Computed values

Crystal & Symmetry & Case & observed & Theory & Result \\
\hline
LaLuAl2O6 & I-42m & +1.2% uniaxial strain along [001] & - & PET-OMAD-S (machine-learned potential) & elastic strain energy 1.138 meV atom⁻¹; uniaxial stress (+ tensile, − compressive) 2.967 GPa \\
Hf1 O6 Si2 & C222, No. 21 & - & - & PBEsol & conduction-band effective mass 0.57 m_e \\
Cu1 O6 Pb2 Tl2 & I4/mmm, No. 139 & under an applied pressure of 7.5 GPa & - & r2SCAN & average volume per atom 14.0 Å³/atom \\
BP (boron phosphide) & P6$_{3}$/mmc, No. 194 & - & BP (F-43m): band gap = 2.0 eV (300 K) & HSE06 & calculated E$_{gap}$ 0.41 eV \\